First-principles data

At the HSE06+D3(BJ) level, PtZrS3Te (P3m1, No. 156) (biaxially strained by +0.5% in the (0001) plane) shows a calculated bandgap energy of 0.3 eV.

At the DFT (PBEsol) level, TiHf2Ga intermetallic (P4/mmm, No. 123) shows a resistivity–mean free path product in the basal plane of 12.54 10⁻¹⁶ Ω m², a ρ_0 × λ (∥ c) of 13.14 10⁻¹⁶ Ω m², a Poisson's ratio (Voigt–Reuss–Hill average) of 0.268, a polycrystalline longitudinal sound velocity of 4.365 km s⁻¹, a transverse elastic wave velocity in the polycrystal of 2.459 km s⁻¹ and a Debye temperature Θ_D from the average sound velocity of 310.3 K.

According to DFT (PBEsol), Mn3Sn intermetallic (Fm-3m, No. 225) (remark: not the ground state) has a formation energy of 0.3 eV per atom.

At the r2SCAN0 level, anatase HfO2 (under an applied pressure of 6 GPa) shows a volume per atom of 13 Å^3/atom. As measured, HfO2 (P21/c) at ambient pressure has a volume of 11.53 Å³/atom (diffraction).

At the AM05 level, Cs2BaH4 (I4/mmm) shows a calculated E_g (direct) of 2.375 eV.

According to r2SCAN+D3(BJ), K3H2F (Immm, No. 71) (under an applied pressure of 4.5 GPa) has a lowest zone-center optical phonon frequency (negative if imaginary) of 112.4 1/cm, an average electronic part of the relative permittivity of 2.458 and a directionally averaged long-wavelength refractive index of 1.568.

According to DFT (PBEsol), Ti6InBi intermetallic (P-6m2, No. 187) has a volume per atom of 18 Å^3/atom.

According to DFT (PBEsol), SnBa3S4O (R3m, No. 160) has a static relative permittivity of 12.

At the hybrid DFT (HSE06) level, the vanadium titanium silicide VTiSi (I4/mmm, No. 139) shows an average DOS within approximately ±0.2 eV of the Fermi level of 0.536 states/eV per atom.

At the DFT (PBEsol) level, Mg2Zn2SeTe3 (R3m, No. 160) (uniaxial [11-20] strain of -2%) shows an energy relative to the unstrained structure of 1.916 meV atom⁻¹ and a σ (uniaxial, tension positive) of -1.075 GPa.

According to hybrid DFT (HSE06), SrZrAg2Zn2 intermetallic (P-3m1, No. 164) has a lowest zone-center optical phonon frequency (negative if imaginary) of 71.49 1/cm.

According to PET-OMAD-S (machine-learned potential), Zn3Be3Se5Te (P3m1, No. 156) has a C44 of 29.28 GPa, a Poisson's ratio (Voigt–Reuss–Hill average) of 0.284, a polycrystalline longitudinal sound velocity of 4.657 km s⁻¹, a transverse elastic wave velocity in the polycrystal of 2.559 km s⁻¹ and a Debye temperature Θ_D from the average sound velocity of 310.4 K.

At the MS2 level, the rubidium lithium vanadium oxide RbLi2VO4 (I-42m, No. 121) shows an electron effective mass of 3.99 mₑ.

At the HSE06+D3 level, orthorhombic Sb2Se3 (uniaxial [001] strain of -1%) shows a unit cell dimension a of 12.12 Å, a unit-cell edge length b of 3.969 Å, a lattice parameter c of 11.44 Å, a ρ_calc of 5.802 g/cc, an average nearest-neighbour interatomic distance of 2.626 Å and a shortest Sb–neighbor distance in the first coordination shell of 2.583 Å. In experiments on Sb2Se3 (Pnma), a = 11.68 Å (300 K, on the paper's own axes). In experiments on unstrained Sb2Se3 (antimonselite, Pnma), the density is 5.88 g/cm³.

At the LAK level, the molybdenum tungsten nitride MoWN (Pmmn, No. 59) shows a calculated bandgap energy of 0.0 eV.

According to DFT (PBEsol), RbCsZn2As2 (P-3m1) has a volume per atom of 29 Å^3/atom.